CaCoRuGe₂ (space group C2, monoclinic) / DFT (r2SCAN) / average volume per atom: 17.1 Å³/atom
NiCu₂ (space group C2/m, monoclinic), at a pressure of 16 GPa / hybrid DFT (HSE06) / average volume per atom: 10.5 Å³/atom
Sb3Se2S2 (space group C2/m) / DFT (PBEsol) / formation energy per atom: -0.15 eV/atom
MnIn₂ (space group P4/mmm, tetragonal) / DFT (r2SCAN) / net magnetic moment μ: 1.13 Bohr magnetons per atom
LuCl3 (space group P63/m) / PBEsol+SOC / calculated bandgap: 3.68 eV
Si2CO6 (space group C2), +1.5% biaxial strain in the (001) plane, other dimensions held / DFT (PBEsol) / softest optical mode frequency at q = 0 (negative if unstable): 123.4 cm⁻¹ / average high-frequency dielectric constant: 2.757 / long-wavelength refractive index n∞ averaged over polarisation directions: 1.661
C₂₀H₂₀S₂ (space group P1̄, triclinic), at a pressure of 2 GPa / HSE06+D3(BJ) / softest optical mode frequency at q = 0 (negative if unstable): 48.90 cm⁻¹
Zn₅S₃Se₂ (space group R3m, rhombohedral), -2.25% axial strain in the [0001] direction / DFT (r2SCAN) / directional harmonic mean hole mass ⟨1/mh*⟩⁻¹: 0.424 m0 / energy difference ΔE with respect to the unstrained lattice: 4.075 meV atom⁻¹ / uniaxial stress (tension positive): -2.654 GPa
SrZrTeO₆ (space group P312, trigonal) / GW (G0W0 from LDA) / calculated bandgap: 4.97 eV
HfMnRhGe (space group F4̄3m, cubic) / MS2 / directional harmonic mean hole mass ⟨1/mh*⟩⁻¹: 0.313 m0
LiNbIrTl (space group F-43m) / WC / directional harmonic mean hole mass ⟨1/mh*⟩⁻¹: 0.262 m0 / Hill shear modulus: 56.54 GPa / E_VRH: 152.1 GPa / elastic constant C11: 208.9 GPa / elastic constant C12: 140.6 GPa
CsScFe₂F₁₀ (space group Pmma, orthorhombic) / PBE+U / formation energy per atom: -3.16 eV/atom
C₇H₈Se (space group P2₁, monoclinic), at a pressure of 1 GPa / HSE06+D3(BJ) / calculated bandgap: 4.06 eV
gamma-lithium phosphate, under biaxial strain of +3% in the (010) plane / PET-OMAD-S (machine-learned potential) (remark: without LO-TO splitting) / highest-frequency Γ mode without LO–TO splitting: 1101 cm⁻¹; vs experiment: unstrained Li3PO4 (Pnma): highest zone-centre phonon 1153 cm⁻¹ (powder, infrared absorption)
MnCoSi (space group P-62m) / MACE-MPA-0 (machine-learned potential) / Hill shear modulus: 72.74 GPa / E_VRH: 189.1 GPa / elastic constant C11: 243.7 GPa / elastic constant C12: 81.19 GPa / elastic constant C13: 145.0 GPa / elastic constant C33: 186.2 GPa
Zr₄N₃ (space group R3m, rhombohedral) / MACE-MPA-0 (machine-learned potential) / bulk elastic modulus: 182 GPa
KLiNb₂S₆ (space group R3, rhombohedral), under biaxial strain of +3% in the (101̄0) plane / GLLB-SC (remark: doubtful) / electron band mass: 1.34 m0
Hf6CuTeSe (space group P-6) / SevenNet-l3i5 (machine-learned potential) / softest optical mode frequency at q = 0 (negative if unstable): 55.19 cm⁻¹
Pt₂Rh₃Al₅ (space group P4/mmm, tetragonal) / MACE-MPA-0 (machine-learned potential) / softest optical mode frequency at q = 0 (negative if unstable): 50.08 cm⁻¹
LaCeCu2Sn2 (space group P-6m2) / hybrid DFT (HSE06) / net magnetic moment μ: 0.17 Bohr magnetons per atom
Ag₂Cu₃ (space group R3̄m, rhombohedral), lattice parameters set to Rh₂Cu₃ values / DFT (r2SCAN) / bulk elastic modulus: 222 GPa
Sc4RuNi2Zn (space group R-3m) / DFT (r2SCAN) / average volume per atom: 16.5 Å³/atom
K₂Se₅ (potassium pentaselenide) (space group C2/m, monoclinic) / MACE-MPA-0 (machine-learned potential) / average volume per atom: 30.8 Å³/atom
Na₂PtO₃ (space group C2/m, monoclinic) / MACE-MPA-0 (machine-learned potential) (remark: without LO-TO splitting) / highest-frequency Γ mode without LO–TO splitting: 529 cm⁻¹
Cu₂GaAsSe₄ (space group I4̄, tetragonal) / PBEsol+D3 / average volume per atom: 22.9 Å³/atom
ErAgSi (space group P-62m) / DFT (PBEsol) / formation energy per atom: -0.60 eV/atom
Ge₃Bi₂Se₂Te₄ (space group R3m, rhombohedral) / MACE-MPA-0 (machine-learned potential) (remark: doubtful: it includes the strain energy of another functional's geometry) / formation energy per atom: -0.17 eV/atom
BeP₂ (beryllium diphosphide) (space group P2₁/c, monoclinic), under biaxial strain of +1% in the (010) plane / hybrid DFT (HSE06) / longest Be bond length in the first coordination shell: 2.233 Å / strain component in the direction normal to (010): -0.416 %
PdPbBr₆ (space group R3̄m, rhombohedral) / rev-vdW-DF2 (remark: doubtful: the gap is so narrow that the bands may be crossed or inverted) / calculated bandgap: 0.08 eV
VCl₃ (vanadium(III) chloride), free-standing 2D crystal / HSEsol / largest atomic spin magnetic moment: 1.879 μB
Cs₂TlCl₅ (space group I4mm, tetragonal), +0.75% axial strain in the [110] direction / DFT (r2SCAN) / directional harmonic mean hole mass ⟨1/mh*⟩⁻¹: 2.289 m0 / energy difference ΔE with respect to the unstrained lattice: 0.005 meV atom⁻¹ / uniaxial stress (tension positive): 0.076 GPa
Mg₂InVO₆ (space group R3, rhombohedral) / DFT (PBEsol) / unit cell dimension a: 5.199 Å / unit-cell parameter c: 13.63 Å / calculated density: 4.846 g/cm3 / mean NN distance: 1.919 Å